DFT results

Calculations on a (201) slab of Cu16GaAl15Se16S16 (C2, No. 5) with r2SCAN yield a surface energy of 0.53 J/m².
With a hydrogen-like model (on r²SCAN's band mass), we obtain for the point defect P_i in In3GaO6 (Ia-3, No. 206) (remark: a hydrogen-like estimate) a defect's donor level, below the conduction-band bottom of 0.02 eV and a defect's deepest level, from the nearer band edge of 0.21 eV.
With r2SCAN, we obtain for Y6Sb5Se (C2/m) a formation energy of -1.52 eV per atom.
Calculations on Ti2Si2O7 (C2/m, No. 12) with r2SCAN yield a volume of 11.0 Å³ per atom.
With r2SCAN, we obtain for Zr5Pt3 (P63/mcm) a net magnetic moment of 0.00 μB per atom.
With r²SCAN+rVV10, without spin-orbit coupling, over all directions, we obtain for indium orthoniobate (P2/c, No. 13) a mean electron effective mass of 1.69 electron masses.
Calculations on Sr2Zn2As3 (C2/m) with DD-RSH-CAM with spin-orbit coupling yield a computed band gap of 0.67 eV.
With r2SCAN, we obtain for MgHgTe2 (I-42d) a formation energy of -0.62 eV per atom.
Calculations on Hf3Mn2Ga6 (Pmmn, No. 59) with r2SCAN yield a largest atomic moment of 3.32 μB, a magnetisation of 0.00 T, a size of the spin polarisation at Fermi level of 0.00 % and a lead of parallel spins over the best other order of -40 meV per magnetic atom.
Calculations on monoclinic Y2MoO6 with r2SCAN yield a volume of 12.8 Å³ per atom. Experiment gives Y2MoO6 (C2/c) a volume of 12.70 Å³/atom (diffraction).
With r²SCAN+rVV10, we obtain for Bi16Ge16TcTe47 (P1, No. 1) (remark: the magnetic order is undecided) a net magnetic moment of 0.04 μB per atom.
Calculations on the (010) surface of PdAuPb (Cmcm) with r2SCAN yield a surface energy of 0.52 J/m².
With r2SCAN, we obtain for cubic perovskite strontium titanium trioxide (non-spin-polarized) a volume of 11.9 Å³ per atom. In experiments on SrTiO3 (Pm-3m), the volume is 11.85 Å³/atom (diffraction).
With r²SCAN+rVV10, we obtain for CuCd2GaTe4 (I-4, No. 82) (remark: no self-trapped carrier was found) a hole self-trapping energy of 0.00 eV.
Calculations on Sr2Ni2GeN (Immm) with r²SCAN+rVV10 yield a formation energy of -0.61 eV per atom.
With r²SCAN+rVV10, we obtain for Sn4TeS3 (Pm) a shear modulus of 20 GPa and a Young's modulus of 50 GPa.
With r²SCAN+rVV10, we obtain for La6Ge2SbTe3 (C2/m, No. 12) an elongation of the equilibrium shape of 1.01, a flatness of the equilibrium shape of 1.024, a share of the equilibrium shape on its main form of face of 65 %, a mean surface energy of the equilibrium shape of 0.69 J/m², a formation energy of a 5 nm particle of -1.374 eV per atom and a sphericity of the equilibrium shape of 0.81.
With r2SCAN, we obtain for Ni2Co3O8 (C2/m, No. 12) a density of 5.85 g/cm³, an energy above competing phases of 27 meV/atom, a cohesive energy of 4.71 eV/atom and a states at Fermi level of 0.19 per eV per atom.
Calculations on Fe8Co2Si (C2/m, No. 12) with r2SCAN yield a largest atomic moment of 2.83 μB, a magnetisation of 2.25 T, a size of the spin polarisation at Fermi level of 31 % and a lead of parallel spins over the best other order of 57 meV per magnetic atom.
With r²SCAN+U, we obtain for a (001) slab of CuAs2O6 (C2/m, No. 12) (remark: may be polar) a surface energy of 1.34 J/m².
With r2SCAN, we obtain for K3Pt4In4 (I-43m, No. 217) a shear modulus of 24 GPa and a Young's modulus of 64 GPa.
Calculations on a (001) slab of Ti2GeSi3 (C222_1, No. 20) with r2SCAN yield a surface energy of 1.93 J/m².
With r2SCAN, we obtain for a (102) slab of tetragonal Nb5Ge3 a work function of 4.14 eV.
With r²SCAN+rVV10, we obtain for a (111) slab of Pd3Se (Cmcm, No. 63) a surface energy of 1.13 J/m².
Calculations on the point defect Nb_Cu in Cu2GeTeS2 (Imm2, No. 44) with the study of a defect (r²SCAN, along one configuration coordinate) yield a width of the defect's emission band at half its height, at 300 K of 0.20 eV and a defect's Huang-Rhys factor of 5.9.
With r²SCAN+U+rVV10, we obtain for spinel manganous ferrite a formation energy of -1.83 eV per atom. In experiments on MnFe2O4 (Fd-3m), the formation enthalpy is -1228.8 kJ/mol, or -1.8194 eV/atom (cubic, 298 K).
With r2SCAN, we obtain for a (10-10) slab of TiTa2AlC2 (P6_3/mmc, No. 194) a surface energy of 2.25 J/m².
With r²SCAN+rVV10, we obtain for LiCuInGaTe4 (I-4, No. 82) a formation energy of -0.52 eV per atom.
With r²SCAN+rVV10, we obtain for the neutral point defect V_Te in Cu2CdSnTe2Se2 (Fmm2, No. 42) a change of the net moment by a vacancy of 0.00 μB.
With r2SCAN, we obtain for a (111) slab of Fe3PtN (Pm-3m, No. 221) (slab: large) an adsorption energy of O by r2SCAN of -1.435 eV.
Calculations on CaYIO6 (P-31c, No. 163) with DD-r²SCANH with spin-orbit coupling yield an excess of the least direct gap over the band gap by DD-r2SCANH of 0.04 eV.
Calculations on a (111) slab of B2 PdAl (Pm-3m, No. 221) with r2SCAN yield a surface energy of 1.56 J/m².